Compound & Space group & System & Functional & Remark & Result & measured \\
\hline
TaNbN2 & Imm2 & -2% biaxial strain in the (001) plane & DFT-PBEsol & - & ΔE vs. the undeformed cell 24.01 meV per atom; average in-plane stress (tensile positive) -18.39 GPa & - \\
Co$_3$Si & P6$_3$/mmc & +3% axial strain in the [1$\bar{1}$00] direction & MN12-SX & - & theoretical energy band gap 0.00 eV & unstrained Co3Si (phase not stated): band gap 0 eV (metallic, no gap) \\
MgCdHg$_2$Se$_4$ & P$\bar{1}$ & - & LC-ωPBE & - & theoretical direct band gap 6.652 eV & - \\
Cs$_2$Hg$_2$Te$_3$ & C2/m & - & B1WC & - & theoretical energy band gap 0.99 eV & - \\
CI2Se4 & Pna21 & at 4 GPa & DFT (LDA) & - & directionally averaged hole effective mass (harmonic mean) 1.650 m_0 & - \\
cubic Hf$_3$N$_4$ & - & - & MGGAC & - & theoretical energy band gap 1.58 eV & band gap 1.8 eV (cubic Th3P4 type, nearly direct; spectroscopy combined with theory, soft X-ray spectroscopy) \\
TaNbI6Br2 & C2 & - & rVV10 & - & volume per atom 34.6 Å³/atom & - \\
Mg$_2$LaAu$_2$Ga$_2$ & R$\bar{3}$m & - & DFT-PBEsol & - & volume per atom 20.9 Å³/atom & - \\
TaNbS$_4$ & P$\bar{3}$m1 & - & HSE12s & - & density of states within about 0.4 eV of the Fermi energy 0.589 states/eV per atom & - \\
Nb$_2$AuAl$_3$ & R$\bar{3}$m & - & DFT-HSE06 & - & elastic tensor component C$_{44}$ 115.0 GPa; Poisson's ratio (Hill) 0.219; polycrystalline P-wave velocity 6.320 km/s; shear sound speed (polycrystalline) 3.792 km/s; θ$_D$ from the mean sound velocity 496.3 K & - \\
CoNiCu & P3m1 & - & MACE-MPA-0 (machine-learned potential) & - & K$_0$ 172 GPa & - \\
Lu$_5$IrIn$_4$ & P4/mmm & - & PET-OMat-S (machine-learned potential) & - & volume per atom 23.9 Å³/atom & - \\
Y$_3$GaO$_6$ & Cmc2$_1$ & +2% biaxial strain in (001), no Poisson relaxation & DFT-HSE06 & - & theoretical direct band gap 5.352 eV; ΔE vs. the undeformed cell 10.17 meV per atom; average in-plane stress (tensile positive) 5.880 GPa & unstrained Y3GaO6 (Cmc21): band gap 5.49 eV (powder, UV-visible absorption) \\
RhGa$_2$Al$_6$ & P$\bar{6}$2m & - & PET-OMat-S (machine-learned potential) & - & volume per atom 16.7 Å³/atom & - \\
W$_2$CoAl$_3$ & R$\bar{3}$m & under biaxial strain of +3% in the (0001) plane & EAM (force field) & doubtful: it relaxed to a cell whose proportions differ from the given one's by over 8% & ΔE vs. the undeformed cell 21.32 meV per atom; average in-plane stress (tensile positive) 7.287 GPa & - \\
EuPt & P63/mmc & - & DFT-PBEsol & - & density of states within about 0.2 eV of the Fermi energy 4.144 states/eV per atom; mean Fermi velocity ⟨v$_F$⟩ 0.592 10⁵ m/s; spin polarization ratio near the Fermi energy 90.92 %; G$_{Hill}$ 29.41 GPa; polycrystalline Young's modulus (Hill) 78.66 GPa; elastic tensor component C$_{11}$ 104.7 GPa & - \\